DFT results

compound, symmetry, case, method, remark, result, experimental value
TiNb2Mo2N5, P3m1, "vanadium replacing molybdenum (site 1 of 2), V doping level: 16.7%", PBE, -, lattice constant a 2.907 Å; lattice constant c 14.09 Å; mean distance from the doped site to its 6 nearest neighbours 2.145 Å; change in volume per atom -1.003 %, -
InAl3Ga2N6, Cm, -, r2SCAN+D3(BJ), doubtful: it includes the strain energy of another functional's geometry, energy of mixing from InGa5N6 and InAl5N6 in the Cm structure 1.250 meV/atom, -
Heusler VMn2Al(110), -, t_film = 8.1 Å, MACE-MPA-0 (machine-learned potential), -, surface energy 2.33 J/m², -
Rb2ClF, P4/mmm, -, PBE+D3, -, mean electron mass 0.47 electron masses, -
Pb2Sn4S3Se3, Pm, "neutral missing sulfur atom (site 1 of 3), 24 atoms/cell", r²SCAN, -, mean outward shift of the defect site's first shell of neighbours -0.156 Å; largest shift of a host atom 0.294 Å, -
TiGe2O6, C2, "(001) surface, 17.6 Å film", revTPSS, doubtful: it includes the strain energy of another functional's geometry, surface energy 0.39 J/m², -
LiIrGa2, Fm-3m, -, r²SCAN, -, lattice constant a 6.030 Å; density 10.26 g/cm³; mean distance to the nearest neighbour 2.611 Å; shortest distance between two atoms 2.611 Å, a = 6.004 Å (diffraction)
ZnTe (zinc telluride), P6_3mc, "(10-10) face, t_film = 7.4 Å", HSE06@PBE, -, ionization potential 5.64 eV, "ZnTe (cubic): ionisation energy 5.76 eV (298 K, photoelectric threshold)"